First-principles data

DFT (PBE) run on K2HgO2 (I4/mmm) (remark: doubtful) finished: effective mass of electrons = 1.02 m0
GFN1-xTB (tight binding) run on cubic aluminium phosphide, -0.8% (110) biaxial strain finished: strain energy Es = 1.218 meV atom⁻¹, average in-plane stress (tensile positive) = -1.159 GPa
DFT (PBEsol) run on Mo3Ag (Pm-3m) finished: θD^el = 405.9 K
GW (G₀W₀@PBE) run on zinc-blende ZnS (F-43m), +1.5% (001) biaxial strain finished: calculated energy gap = 3.25 eV; vs lab value: unstrained ZnS (zincblende, F-43m): band gap 3.8 eV (direct)
HSE06+D3(BJ) run on GaAl3As4 (R3m), cell parameters taken from InAl3As4 finished: calculated energy gap = 1.75 eV; vs lab value: unstrained Ga0.25Al0.75As (alloy, F-43m): band gap 2.0 eV (300 K, indirect, Schottky barrier photoresponse)
PET-OMAD-S (machine-learned potential) run on M'-type yttrium orthotantalate finished: volume = 12.1 Å^3/atom; vs lab value: volume 12.22 Å³/atom (diffraction)
PET-MAD-S 1.6 (machine-learned potential) run on NaSrSb (P-62m) finished: lowest zone-center optical phonon frequency (negative if imaginary) = 79.33 cm^-1
DFT (PBEsol) run on B2 RuTi (Pm-3m) finished: total EPC strength λ = 0.140, electron mean free path at 300 K = 34.05 nm
GFN1-xTB (tight binding) run on B2NAs (P-4m2), (100) in-plane biaxial strain of +2%, no out-of-plane cell relaxation finished: strain energy Es = 12.83 meV atom⁻¹, average in-plane stress (tensile positive) = 10.20 GPa
HSEsol run on wurtzite HgS (P63mc), on the lattice of CdS finished: calculated energy gap = 0.46 eV; vs lab value: unstrained HgS (phase not stated): band gap 2.0 eV (pigment vermilion)
DFT (PBE) run on Ba2PdO3 (Immm) finished: density of states within about 0.2 eV of the Fermi energy = 0.119 states/eV per atom
DFT (PBE) run on Pb2Si (Fm-3m) finished: volume = 30.6 Å^3/atom
DFT (PBE) run on NaTl-type NaIn, +2.4% (001) biaxial strain finished: volume = 26.1 Å^3/atom; vs lab value: unstrained NaIn (Fd-3m): volume 24.63 Å³/atom (diffraction)
PET-MAD-S 1.6+D3(BJ) (machine-learned potential) run on 2H-tin(IV) sulfide (P-3m1), -1% (0001) biaxial strain finished: volume = 22.6 Å^3/atom
rSCAN run on half-Heusler TiNiSb finished: calculated energy gap = 0.00 eV
LAK run on Zn2STe (P-4m2), -1.5% biaxial strain in the (001) plane finished: volume = 24.6 Å^3/atom
DFT-LDA run on lime (calcia), uniaxial [111] strain of +1.6% finished: hole conductivity effective mass (directional harmonic mean) = 0.824 m0
DFT (PBEsol) run on CaGaSiH (P3m1), -1.5% (0001) biaxial strain finished: bulk elastic modulus = 66 GPa
PET-OMat-S+D3(BJ) (machine-learned potential) run on Ca2PI (R-3m), -2.4% (11-20) biaxial strain finished: strain energy Es = 8.396 meV atom⁻¹, average in-plane stress (tensile positive) = -2.062 GPa
DFT (PBEsol) run on β-cobalt monoaluminide finished: volume = 11.2 Å^3/atom
PET-OMat-S (machine-learned potential) run on KInS2 (R-3m) finished: volume = 24.7 Å^3/atom; vs lab value: KInS2 (C2/c): volume 27.91 Å³/atom (diffraction)
DFT (PBEsol) run on NaZnGe (P4/nmm) finished: volume = 19.9 Å^3/atom
GFN1-xTB (tight binding) run on CuAu-ordered InGaP2 (P-4m2) finished: volume = 24.1 Å^3/atom
r2SCAN meta-GGA run on CsBr2F (P4/mmm), +3% (001) biaxial strain finished: strain energy Es = 4.956 meV atom⁻¹, average in-plane stress (tensile positive) = 0.832 GPa